{"compound": "BaNiF4", "space_group": "Cmc2_1", "method": "GGA-PBEsol", "spin moment of nickel [Bohr magnetons]": 1.54, "measured": "ordered moment = 1.96 μB (for Ni, 4.2 K, powder neutron diffraction)"}
{"compound": "pyrite-type NiSe2", "space_group": "Pa-3", "method": "r2SCAN-L", "spin moment of nickel [Bohr magnetons]": 0.00}
{"compound": "millerite (NiS)", "space_group": "R3m", "method": "vdW-DF-cx", "spin moment of nickel [Bohr magnetons]": 0.00, "measured": "NiS (phase not stated): ordered moment = 1.7 μB (for Ni, antiferromagnetic phase, absolute moment)"}
{"compound": "Ni2Mo3O8", "space_group": "P6_3mc", "method": "AM05", "spin moment of nickel [Bohr magnetons]": 1.34, "measured": "ordered moment = 1.47 μB (hexagonal, polar honeycomb M2Mo3O8 type, single crystal, for Ni, 2 K, single-crystal neutron diffraction)"}
{"compound": "rhombohedral Ni3S2", "method": "revTPSS", "spin moment of nickel [Bohr magnetons]": 0.00}
{"compound": "pyrite-type NiS2", "space_group": "Pa-3", "method": "vdW-DF2", "spin moment of nickel [Bohr magnetons]": 1.04, "measured": "ordered moment = 1.205 μB (for Ni, 1.5 K, time-of-flight neutron powder diffraction)"}
{"compound": "TaNi3", "space_group": "P21/m", "method": "vdW-DF2", "spin moment of nickel [Bohr magnetons]": 0.00}
{"compound": "double perovskite Ba2NiWO6", "method": "rVV10", "spin moment of nickel [Bohr magnetons]": 1.57, "measured": "ordered moment = 2.3 μB (perovskite, for Ni, neutron diffraction)"}